Calculated properties

When tetragonal BaSrHgSn in No. 129 is calculated with r²SCANh, the theoretical energy band gap is 0.50 eV. We ran G0W0 with spin-orbit coupling on rhombohedral TlNbI₆ in No. 146 and found that its theoretical energy band gap is 1.21 eV. We ran HSE06 on GdNbO4 in C2/c and found that its theoretical energy band gap is 5.25 eV. When it is measured, the optical gap is 4.93 eV (from a fit that allows for excitons, at an unstated temperature, by diffuse reflectance, on a powder). We ran HSE06 on triclinic Cs₂Sn₅Si₃B₁₆N₁₆F₂₄ in No. 1 and found that its theoretical energy band gap is 5.24 eV.